Calculated properties

Task: estimate the DFT-r2SCAN result for Sc2InF7 [#65].
Answer: lattice constant a 6.534 Å, lattice constant b 10.77 Å, lattice constant c 4.063 Å, density 3.923 g/cm³, mean distance to the nearest neighbour 2.139 Å and mean distance from Sc to its 7 nearest neighbours 2.081 Å

Task: estimate the PBE0 result for CdI2-type HfSe2 (under 3 GPa).
Answer: calculated band gap 1.53 eV
As measured, HfSe2 (P-3m1) at ambient pressure has a band gap of 1.31 eV (20 K, transmittance and thermoreflectance).

Q: What does DFT-HSE06 give for scheelite-type CaMoO4 (under uniaxial strain of -1.5% in the [110] direction)?
A: The calculated band gap is 5.03 eV.
Experiment gives unstrained CaMoO4 (tetragonal scheelite, I41/a) a band gap of 4.5 eV (single crystal, optical absorption).

Q: What does DFT-PBEsol give for YZnAsO [R-3m]?
A: The bulk modulus is 99 GPa.

Task: estimate the DFT-r2SCAN result for AuCN [#183].
Answer: calculated smallest direct gap 1.552 eV

Q: What does LAK give for Na2AgAuTe2 [#187]?
A: The formation energy is -0.61 eV per atom.

Q: What does DFT-PBEsol give for Mg4Zn2S4TeSe [#8] (remark: without LO-TO splitting)?
A: The highest zone-center phonon is 349 cm⁻¹.

Task: estimate the DFT-HSE06 result for Pt2SiGe [#26].
Answer: bulk modulus 176 GPa

Task: estimate the DD-PBE0 result for Zr2Pt2GaSb [#122] (under uniaxial strain of +2.4% in the [110] direction).
Answer: calculated smallest direct gap 1.188 eV

Task: estimate the DFT (LDA) result for Ag2RbPS4 [#121] (remark: doubtful: it includes the strain energy of another functional's geometry).
Answer: formation energy -0.53 eV per atom

Task: estimate the PET-OMAD-S+D3(BJ) (machine-learned potential) result for CdI2-type HfS2 (sheared by +4.5% between the [1-100] and [11-20] axes).
Answer: energy relative to the unstrained cell 7.336 meV/atom and shear stress 2.578 GPa

Task: estimate the DFT (LDA) result for Te4Sb3AsCl4 [#8] (remark: without LO-TO splitting).
Answer: highest zone-center phonon 215 cm⁻¹

Q: What does DFT-PBEsol give for K2TlAsBr6 [#146]?
A: The bulk modulus is 17 GPa.

Task: estimate the vdW-DF2 result for TlGeSbI6 [#149].
Answer: formation energy -0.91 eV per atom

Task: estimate the DFT-r2SCAN result for GaAl4N5 [#71] (under uniaxial strain of -3% in the [010] direction).
Answer: energy relative to the unstrained cell 9.328 meV/atom and uniaxial stress, positive in tension -12.12 GPa

Q: What does DFT-HSE06 give for B2 CoFe [#221] (-1% equibiaxial strain in (111))?
A: The magnetic moment is 2.49 μB per atom.
When unstrained CoFe (Pm-3m) is measured, the saturation moment per atom is 2.4 μB (nearly complete atomic order).